Simulation summary

Ga2AlNAs2 (No. 119), biaxially strained by +2% in the (001) plane | r²SCAN | volume: 19 Å3/atom
CuTaW2 (No. 99) | PBEsol | volume: 15 Å3/atom
AlB2-type yttrium diboride, -1% [11-20] uniaxial strain | r²SCAN | volume: 12 Å3/atom [experiment: unstrained YB2 (P6/mmm): volume = 11.98 Å³/atom (diffraction)]
PtS (P42/mmc), +1.5% uniaxial strain along [001] | LDA | volume: 18 Å3/atom [experiment: unstrained PtS (P42/mmc): volume = 18.36 Å³/atom (diffraction)]
cubic perovskite potassium tantalum oxide | r²SCAN | volume: 13 Å3/atom [experiment: volume = 12.69 Å³/atom (298 K, diffraction)]
GaBP2 (No. 115) | SevenNet-l3i5 (machine-learned potential) | volume: 15 Å3/atom
shandite-type Ni3Sn2S2 (No. 166) | r²SCAN | volume: 16 Å3/atom [experiment: volume = 16.25 Å³/atom (diffraction)]
B2 CoGa (No. 221) | r²SCAN | volume: 11 Å3/atom [experiment: volume = 11.92 Å³/atom (diffraction)]
CrB-type nickel monoboride, biaxially strained by -2.4% in the (100) plane | CHGNet 0.3.0 (machine-learned potential) | volume: 8 Å3/atom [experiment: unstrained NiB (Cmcm): volume = 8.02 Å³/atom (diffraction)]
Cd2HgSSe2 (No. 119) | PBEsol+D3 | volume: 27 Å3/atom
cubic trilithium antimonide, biaxially strained by -1.6% in the (001) plane | LDA | volume: 16 Å3/atom [experiment: unstrained Li3Sb (Fm-3m): volume = 17.64 Å³/atom (diffraction)]
rutile-type ruthenium oxide, biaxially strained by -1.5% in the (001) plane | GFN1-xTB (tight binding) | volume: 10 Å3/atom [experiment: unstrained RuO2 (P42/mnm): volume = 10.46 Å³/atom (diffraction)]
molybdenum (No. 229) | r²SCAN | volume: 16 Å3/atom [experiment: volume = 15.59 Å³/atom (diffraction)]
body-centered cubic metallic lithium | optB88-vdW | volume: 20 Å3/atom [experiment: volume = 21.61 Å³/atom (293 K, diffraction)]
spinel zinc gallium oxide | PBEsol | volume: 10 Å3/atom
HfZr2N3 (No. 139) | PBEsol | volume: 12 Å3/atom
face-centered cubic iridium, biaxially strained by -3% in the (001) plane | optB86b-vdW | volume: 14 Å3/atom [experiment: unstrained Ir (Fm-3m): volume = 14.15 Å³/atom (diffraction)]
cubic VFeSb | LDA | volume: 15 Å3/atom
CaGaSnH (No. 156) | PBE | volume: 21 Å3/atom [experiment: volume = 20.68 Å³/atom (diffraction)]
rock-salt yttrium monosulphide | LDA | volume: 20 Å3/atom [experiment: volume = 20.65 Å³/atom (diffraction)]
Ag2Ga3 (No. 164) | PET-OMat-S (machine-learned potential) | volume: 19 Å3/atom
Sr2ZnP2 (No. 139) | rev-vdW-DF2 | volume: 30 Å3/atom
LiTlGe (F-43m) | PET-OMAD-S (machine-learned potential) | volume: 22 Å3/atom
HfNbCN (P3m1) | PBEsol | volume: 11 Å3/atom
C15 LaRu2 | PET-OMAD-S (machine-learned potential) | volume: 18 Å3/atom [experiment: volume = 19.49 Å³/atom (diffraction)]
B2 CuPd (Pm-3m) | r²SCAN | volume: 13 Å3/atom [experiment: volume = 13.34 Å³/atom (diffraction)]
GaAlAs2 (No. 156) | r²SCAN | volume: 23 Å3/atom
2H-stannic sulfide (No. 164) | LDA | volume: 22 Å3/atom
2H-aluminium nitride, 10 GPa | PET-OMAD-S+D3(BJ) (machine-learned potential) | volume: 10 Å3/atom [experiment: AlN (P63mc) at ambient pressure: volume = 10.43 Å³/atom (diffraction)]
α-dilithium oxide, 6 GPa | LDA | volume: 7 Å3/atom [experiment: Li2O (Fm-3m) at ambient pressure: volume = 8.19 Å³/atom (diffraction)]
wurtzite cadmium(II) sulfide | PET-OMAD-S (machine-learned potential) | volume: 25 Å3/atom [experiment: volume = 25.12 Å³/atom (diffraction)]
Sr2PdS3 (No. 71) | TPSS | volume: 24 Å3/atom